Computed values

In the lab, MnCO3 (R-3c) shows a volume of 10.29 Å³/atom (295 K, diffraction). At the r2SCAN+U+rVV10 level, rhodochrosite (manganese carbonate) shows a volume of 10.2 Å³/atom.

According to r2SCAN, CaYPd6 (P4/mmm, No. 123) has a volume of 17.2 Å³/atom.

According to r2SCAN+rVV10, ordered RuSe0.5S1.5 (P21, No. 4) has a volume of 15.5 Å³/atom.

In experiments on SrNb2O6 (P21/c), the volume is 13.18 Å³/atom (diffraction). At the r2SCAN level, SrNb2O6 (Pbam) shows a volume of 13.4 Å³/atom.

Experimentally, Ba3SiO5 (I4/mcm) has a volume of 16.62 Å³/atom (diffraction). At the r2SCAN level, tribarium silicate (I4/mcm, No. 140) shows a volume of 16.7 Å³/atom.

At the r2SCAN level, Th2RuAl3 (P63/mmc, No. 194) shows a volume of 20.3 Å³/atom.

According to PBEsol, Sc5SeS4 (R-3m) has a volume of 17.6 Å³/atom.

When Ta2Te3 (C2/m) is measured, the volume is 25.83 Å³/atom (diffraction). According to r2SCAN+rVV10, Ta2Te3 (C2/m, No. 12) has a volume of 26.6 Å³/atom.

At the r2SCAN level, ordered Sn0.25Ge0.25Si0.5 (I-42d, No. 122) shows a volume of 24.1 Å³/atom.

At the r2SCAN+rVV10 level, AgMg2GaTe4 (I-42m, No. 121) shows a volume of 31.8 Å³/atom.

At the HSE06+D3 level, boron monoselenide (R-3m, No. 166) shows a volume of 15.4 Å³/atom.

Measurements on GeAsSe (Pnna) find a volume of 24.94 Å³/atom (diffraction). According to r2SCAN+rVV10, GeAsSe (P2221, No. 17) has a volume of 26.1 Å³/atom.

At the r2SCAN level, Pr3ScCo8Sb8 (P4/mmm, No. 123) shows a volume of 19.8 Å³/atom.

According to r2SCAN, AuGa26As27 (F-43m, No. 216) has a volume of 22.8 Å³/atom.

In the lab, BaAl2Si2O8 (P21/c) shows a volume of 14.31 Å³/atom (diffraction). At the r2SCAN level, barium aluminosilicate (C2/c, No. 15) shows a volume of 14.2 Å³/atom.

According to r2SCAN, La6CoIn2 (C2/m) has a volume of 31.8 Å³/atom.